iron diarsenide (FeAs2) (Pnnm, no. 58)
functional: PET-MAD-S 1.6 (machine-learned potential)
volume: 15.0 Å³ per atom
lab value: volume 15.19 Å³/atom (diffraction)

K (Im-3m), -2.4% biaxial strain in the (110) plane, other dimensions held
functional: GGA-PBE
density of states within about 0.2 eV of the Fermi level: 0.653 states/eV per atom
mean Fermi velocity: 8.935 10⁵ m/s
Drude plasma energy (mean over directions): 4.672 eV
resistivity times mean free path, ρλ (mean over directions): 19.78 10⁻¹⁶ Ω m²
energy relative to the unstrained cell: 3.776 meV/atom
mean in-plane stress, positive in tension: -0.421 GPa
lab value: unstrained K (Im-3m): plasma energy 3.94 eV (from optical plasma edge, core polarisation neglected)

cubic perovskite cesium calcium tribromide
functional: GGA-PBE
hole mass (harmonic mean over directions): 1.456 m_e

potassium fluoride (KF) (Fm-3m, no. 225), under 5 GPa
functional: AM05
remark: without LO-TO splitting
highest zone-center phonon frequency: 235 cm⁻¹
lab value: KF (Fm-3m) at ambient pressure: highest zone-centre phonon 185.8 cm⁻¹

wurtzite boron monophosphide
functional: GGA-PBEsol
volume: 11.5 Å³ per atom
lab value: BP (F-43m): volume 11.68 Å³/atom (diffraction)

δ-titanium(II) hydride
functional: GGA-PBE
volume: 7.2 Å³ per atom
lab value: volume 7.25 Å³/atom (diffraction)

magnesium aluminium oxide spinel, (001) in-plane biaxial strain of -1.5%
functional: TPSS
mean electron effective mass: 0.37 electron masses

inverse perovskite Sc3AlC
functional: GGA-PBEsol
Poisson's ratio (Hill average): 0.176
longitudinal speed of sound in a polycrystal: 8.317 km/s
transverse speed of sound in a polycrystal: 5.212 km/s
elastic Debye temperature: 653.6 K

rock-salt lithium chloride, under 2 GPa
functional: GGA-PBEsol
hole mass (harmonic mean over directions): 1.225 m_e

rock-salt TiN (Fm-3m), -3.6% uniaxial strain along [110], other dimensions held
functional: SevenNet-0 (machine-learned potential)
energy relative to the unstrained cell: 19.89 meV/atom
uniaxial stress, positive in tension: -19.23 GPa

CdS (P63/mmc)
functional: r²SCAN
remark: doubtful: it includes the strain energy of another functional's geometry
energy relative to the wurtzite structure: 135.7 meV/atom

InAl2N3 (P-3m1), on the lattice of GaAl2N3
functional: GLLB-SC
theoretical smallest direct gap: 5.730 eV

alpha-B (R-3m), -0.8% biaxial strain in the (10-10) plane
functional: GGA-PBEsol
lattice constant c: 12.40 Å
density: 2.541 g/cm³
mean distance to the nearest neighbour: 1.713 Å
shortest distance from B to its first shell of neighbours: 1.655 Å
longest distance from B to its first shell of neighbours: 1.992 Å
strain normal to the (10-10) plane: 0.272 %
lab value: unstrained B (phase not stated): density 2.34 g/cm³ (298 K); unstrained B (α-rhombohedral, R-3m): a = 4.908, c = 12.567 Å

Hf2ZrTaN4 (I-4m2)
functional: RPBE
volume: 11.7 Å³ per atom

LaNi2B2C (I4/mmm)
functional: WC
volume: 11.4 Å³ per atom

body-centered cubic molybdenum, +3% [111] uniaxial strain, lateral dimensions fixed
functional: GGA-PBEsol
resistivity times mean free path, ρλ (in the basal plane): 6.139 10⁻¹⁶ Ω m²
resistivity times mean free path, ρλ (along c): 6.082 10⁻¹⁶ Ω m²
energy relative to the unstrained cell: 17.23 meV/atom
uniaxial stress, positive in tension: 11.06 GPa

B2 RuGa
functional: GGA-PBEsol
remark: without LO-TO splitting
highest zone-center phonon frequency: 223 cm⁻¹

NaCl-type rubidium bromide
functional: GGA-PBEsol
density: 3.417 g/cm³
mean distance to the nearest neighbour: 3.425 Å
lattice constant a: 6.850 Å
mean distance from the Br site to its 6 nearest neighbours: 3.425 Å
lab value: density 3.358 g/cm³ (273 K), a = 6.87 Å (NaCl structure)

GaBAs2 (P-4m2, no. 115), -3.6% uniaxial deformation along [110]
functional: GGA-PBEsol
volume: 17.6 Å³ per atom

BaSrPd4As4 (Cmmm, no. 65)
functional: r²SCAN
density of states within about 0.4 eV of the Fermi level: 0.424 states/eV per atom

rutile tin(IV) oxide, -3% (001) biaxial strain, out-of-plane dimension fixed
functional: MACE-MPA-0+D3(BJ) (machine-learned potential)
remark: without LO-TO splitting
highest zone-center phonon frequency: 811 cm⁻¹
lab value: unstrained SnO2 (rutile, P42/mnm): highest zone-centre phonon 776 cm⁻¹ (single crystal, B2g, Raman)

In2PAs (P3m1)
functional: GGA-PBEsol
elastic constant C44: 23.49 GPa
Poisson's ratio (Hill average): 0.296
Vickers hardness (empirical estimate): 4.290 GPa
longitudinal speed of sound in a polycrystal: 4.341 km/s
transverse speed of sound in a polycrystal: 2.337 km/s
elastic Debye temperature: 259.6 K

O3-NaRhO2 (R-3m, no. 166), (11-20) in-plane biaxial strain of +1%
functional: PET-OMat-S (machine-learned potential)
energy relative to the unstrained cell: 1.530 meV/atom
mean in-plane stress, positive in tension: 2.169 GPa

InAl2P2As (I-4m2, no. 119)
functional: SCAN
remark: doubtful
mean electron effective mass: 0.33 electron masses

CaCdO2 (P4/mmm, no. 123)
functional: PET-OMAD-S (machine-learned potential)
shear modulus (Hill average): 63.55 GPa
Young's modulus (Hill average): 162.6 GPa
highest zone-centre vibration of the computed cell: 395.5 cm⁻¹
energy of mixing from CdO and CaO in the Fm-3m structure: -14.33 meV/atom
Poisson's ratio (Hill average): 0.279
longitudinal speed of sound in a polycrystal: 5.982 km/s

IrO2 (P42/mnm), +2.4% biaxial strain in the (001) plane
functional: GGA-PBEsol
lattice constant a: 4.579 Å
lattice constant c: 3.104 Å
density: 11.44 g/cm³
mean distance to the nearest neighbour: 1.982 Å
shortest distance from Ir to its first shell of neighbours: 1.982 Å
longest distance from Ir to its first shell of neighbours: 1.996 Å
lab value: unstrained IrO2 (P42/mnm): density 11.655 g/cm³; unstrained IrO2 (rutile, P42/mnm): a = 4.49, c = 3.14 Å

AlB2-type niobium diboride, (11-20) in-plane biaxial strain of +2%
functional: GGA-PBEsol
volume: 9.4 Å³ per atom

zinc-blende beryllium telluride, +0.5% uniaxial deformation along [111]
functional: TASK
hole mass (harmonic mean over directions): 0.286 m_e

rock-salt CaSe (Fm-3m)
functional: PBE0
theoretical band gap: 3.67 eV
lab value: band gap 3.85 eV

YPbS2 (P4/mmm, no. 123)
functional: MS2
volume: 23.6 Å³ per atom

lead(II) titanate (PbTiO3) (P4mm, no. 99)
functional: GGA-PBEsol
remark: without LO-TO splitting
highest zone-center phonon frequency: 649 cm⁻¹
lab value: highest zone-centre phonon 626.8 cm⁻¹ (tetragonal perovskite, ceramic, 300 K, unpolarised Raman)

zinc-blende ZnSe (F-43m, no. 216), (001) in-plane biaxial strain of -2%
functional: GGA-PBEsol
volume: 21.9 Å³ per atom
lab value: unstrained ZnSe (F-43m): volume 22.55 Å³/atom (diffraction)